Compound  Symmetry  Case  Method  Volume [Å³/atom]  expt.
ordered Hf0.5Zr0.5N  Pmmn  -1% isotropic strain within the (001) plane  SevenNet-0 (machine-learned potential)  12  -
HfW2VN2  P4mm  external pressure of 6 GPa  PET-OMat-S (machine-learned potential)  12  -
WMoS2Se2  P3m1  -  PBE+D3(BJ)  18  -
Bi3TeSe2  P-3m1  -  PBE+D3(BJ)  30  -
Ti2CN  Pmm2  [010] axis strained uniaxially by +0.8%  GGA-PBEsol  10  -
Al2SnO5  Pnma  -  GGA-PBEsol  12  -
Ti2NiCu  P2_1/m  -  r²SCAN  14  -
GeSiN2O  P21  -1.2% biaxial strain in the (001) plane  PET-OMat-S (machine-learned potential)  13  -
ordered Mg0.25Cd0.25Zn0.5Te  Cm  +0.75% isotropic strain within the (001) plane  GGA-PBE  33  -
Rh2NiAgAl12  I4/mmm  external pressure of 8 GPa  r²SCAN  14  -
ordered Hf0.5Ti0.5O2  P-42_1m  -  MACE-MPA-0 (machine-learned potential)  12  -
Cd3Ga2O6  R3m  -  DFT-LDA  13  -
RuCoGa2  Fm-3m  -  MS2  13  -
ordered In0.2Ga0.4Al0.4P  Imm2  -1.2% isotropic strain within the (010) plane  vdW-DF-cx  21  -
Pd5B  I4/mmm  [110] axis strained uniaxially by +1.2%  GGA-PBE  14  -
anti-K2NiF4-type Sr4Sb2O  -  -  SevenNet-l3i5 (machine-learned potential)  31  -
α-quartz-type carbon dioxide  -  -  r²SCAN  7  CO2 (Pa-3): volume = 14.82 Å³/atom (150 K, diffraction)
ordered Hf0.8Zr0.2S2  C2/m  -  SevenNet-l3i5 (machine-learned potential)  20  -
chromium niobate (CrNbO4)  I-4m2  -  GGA-PBEsol  12  -
MgGa2S2Se2  C2  -  CHGNet 0.3.0 (machine-learned potential)  25  -
ordered W0.75Mo0.25SeTe  Pm  -  rVV10  25  -
MoReTe4  P-6m2  external pressure of 2 GPa  rVV10  26  -
SrSbP  P4/nmm  +1.6% biaxial strain in the (001) plane  LAK  31  -
PtNiTe2  P-3m1  [1-100] axis strained uniaxially by -1.5%  PET-OMat-S (machine-learned potential)  20  -
ordered MoS1.25Se0.75  Cm  -1.2% isotropic strain within the (100) plane  vdW-DF2  21  -
VIrSi2  Pmc2_1  -  MACE-MPA-0 (machine-learned potential)  13  -
WNbSe3Te  P3m1  +2% isotropic strain within the (0001) plane  rev-vdW-DF2  23  -
YGa2BN4  P3m1  -  r²SCAN  12  -
Ni3Pt  R-3m  -  GGA-PBE  12  -
Fe2Co3Pd3  Fmmm  -  GGA-PBEsol  12  -
TiHfCN  P4/mmm  -2% isotropic strain within the (001) plane  PET-MAD-S 1.6 (machine-learned potential)  11  -
NbBi2O6  Pbca  external pressure of 5 GPa  CHGNet 0.3.0 (machine-learned potential)  13  NbBi2O6 (Pbca) at ambient pressure: volume = 13.63 Å³/atom (295 K, diffraction)